First-principles data

wurtzite carborundum, (0001) in-plane biaxial strain of -1.5% / GFN1-xTB (tight binding) (remark: without LO-TO splitting) / highest phonon wavenumber at q = 0 (without LO–TO splitting): 723 1/cm [observed: unstrained SiC (3-layer polytype, F-43m): highest zone-centre phonon 795 cm⁻¹ (Raman)]
Pb2SSe, sheet, +0.5% biaxial strain in its plane / LDA (VWN) (remark: doubtful) / mh* (harmonic average over directions): 0.171 m_0
barium lanthanum tantalum oxide Ba2LaTaO6 (space group R-3, #148) / MACE-MPA-0 (machine-learned potential) / V/N: 16.6 Å3/atom
cubic hafnium(IV) oxide (space group Fm-3m, #225), at 9 GPa / WC / average electron effective mass: 0.75 m_0
magnesium zinc tin oxide MgZnSn2O6 (space group R3, #146), (0001) in-plane biaxial strain of +1.2% / MACE-MPA-0 (machine-learned potential) / E(ε) − E(0): 3.420 meV atom⁻¹ / mean in-plane stress σ∥ (positive = tensile): 3.828 GPa
iron cobalt boride FeCoB2 (space group Pmc2_1, #26) / PBEsol / magnetic moment per atom: 0.26 Bohr magnetons per atom
Mg2AsI (space group P3m1, #156), (10-10) in-plane biaxial strain of -0.75% / r2SCAN0 / calculated direct gap Eg,dir: 3.558 eV
intermetallic CuIr (space group P-3m1, #164) / MACE-MPA-0 (machine-learned potential) / stiffness matrix element C44: 66.50 GPa / Hill-averaged Poisson ratio: 0.324 / polycrystalline P-wave velocity: 4.732 km s⁻¹ / transverse sound velocity vt of the polycrystalline aggregate: 2.415 km s⁻¹ / θD from elastic constants: 338.7 K
GeBiSbS4 (space group I-4m2, #119) / PET-MAD-S 1.6 (machine-learned potential) (remark: without LO-TO splitting) / highest phonon wavenumber at q = 0 (without LO–TO splitting): 224 1/cm
MnP-type NiSi (space group Pnma), +2.25% shear strain between [100] and [010] / PBE / DOS within ~0.2 eV of EF: 0.287 states/eV per atom / E(ε) − E(0): 2.429 meV atom⁻¹ / τ: 2.825 GPa
yttrium scandium gallium nitride Y3Sc2GaN6 (space group P3m1, #156), (11-20) in-plane biaxial strain of +1.6% / MACE-MPA-0 (machine-learned potential) / E(ε) − E(0): 6.831 meV atom⁻¹ / mean in-plane stress σ∥ (positive = tensile): 4.309 GPa
yttrium lutetium aluminum oxide YLuAl2O6 (space group P-3m1, #164) / PBE / lowest q = 0 optical phonon frequency ν_opt (minus sign if imaginary): 94.37 1/cm / orientationally averaged electronic relative permittivity εr,∞: 3.753
diamond-cubic Si (space group Fd-3m), at 1.5 GPa / HSE06 / calculated energy gap: 1.19 eV [observed: Si (diamond, Fd-3m) at ambient pressure: band gap 1.12 eV (300 K)]
ordered Sn0.1Si0.4Ge0.5 (space group Cm, #8), [001] axis strained uniaxially by -1% / HSE06@PBE / calculated direct gap Eg,dir: 1.178 eV
ordered Si0.5Ge0.5 (space group Fmmm, #69) / GFN1-xTB (tight binding) / lowest q = 0 optical phonon frequency ν_opt (minus sign if imaginary): 86.15 1/cm
CaAl2PbO6 (space group P4/mmm) / MACE-MPA-0 (machine-learned potential) / stiffness matrix element C44: 66.81 GPa / Hill-averaged Poisson ratio: 0.296 / polycrystalline P-wave velocity: 5.943 km s⁻¹ / transverse sound velocity vt of the polycrystalline aggregate: 3.198 km s⁻¹ / θD from elastic constants: 477.4 K
ordered NiGe0.5Si0.5 (space group Pmc2_1, #26), (001) in-plane biaxial strain of -3% / PBEsol / distance from nickel to the furthest atom in its first coordination sphere: 2.792 Å / strain perpendicular to the (001) plane: 3.766 %
intermetallic Zr4CoHg (space group I422, #97) / r2SCAN+rVV10 (remark: doubtful: it includes the strain energy of another functional's geometry) / E_f: -0.08 eV/atom
lead niobium tantalum oxide Pb2NbTaO6 (space group P4/mmm, #123) / SevenNet-0 (machine-learned potential) / stiffness matrix element C44: 32.13 GPa
AlGaB2N4 (space group Amm2, #38), [001] axis strained uniaxially by +1% / MACE-MPA-0 (machine-learned potential) / V/N: 8.4 Å3/atom
titanium trisulphide (space group P2_1/m, #11), (001) in-plane biaxial strain of +1.5% / PBE+D3(BJ) / V/N: 18.2 Å3/atom [observed: unstrained TiS3 (P21/m): volume 18.12 Å³/atom (293 K, diffraction)]
monoclinic caustic soda (space group P2_1/m, #11), (010) in-plane biaxial strain of +0.75% / HSE06@PBE / calculated energy gap: 4.79 eV
Co (space group Fm-3m) / revPBE / DOS within ~0.2 eV of EF: 1.184 states/eV per atom / mean Fermi speed: 3.700 10⁵ m/s / degree of spin polarisation around EF: -74.23 % / G_Hill: 86.06 GPa / isotropic Young's modulus in the Voigt–Reuss–Hill (VRH) scheme: 223.7 GPa / stiffness matrix element C11: 250.3 GPa [observed: Young's modulus 199.7 GPa (β (fcc), 298 K), C11 225 GPa (298 K); Co (P63/mmc): shear modulus 76.5 GPa]
Cu2GeO2 (space group C2/c, #15) / PBE0 / calculated energy gap: 3.06 eV